DFT results

formula & space group & case & functional & result & experiment \\
\hline
rhombohedral carbon oxysulfide (COS) & R3m & - & optPBE-vdW & theoretical minimum direct band gap 4.769 eV & - \\
orthorhombic Al4PAsSb2 & Amm2 & under 1 GPa pressure & MACE-MPA-0 (machine-learned potential) & mean atomic volume 25.1 Å³/atom & - \\
L21 NbCo2Al & - & -1.5% strain along the [001] axis, no transverse cell relaxation & PET-OMat-S (machine-learned potential) & energy relative to the unstrained structure 2.806 meV/atom; applied uniaxial stress (σ > 0 for tension) -4.555 GPa & - \\
A15 V3Sn & Pm-3n & - & BEEF-vdW & DOS near EF (about ±0.2 eV) 1.662 states/eV per atom & - \\
half-Heusler DyAuPb & - & - & MS-B86bl & mean atomic volume 26.5 Å³/atom & volume 25.38 Å³/atom (diffraction) \\
orthorhombic LiMgFeO3 & Imm2 & [001] axis strained uniaxially by +1.5% & PET-OMat-S (machine-learned potential) & energy relative to the unstrained structure 1.399 meV/atom; applied uniaxial stress (σ > 0 for tension) 3.291 GPa & - \\
B20 chromium monosilicide & - & [110] axis strained uniaxially by -3% & LAK & DOS near EF (about ±0.2 eV) 0.911 states/eV per atom & - \\
trigonal SrRhO6Br & P312 & - & PBEsol & bulk modulus 100 GPa & - \\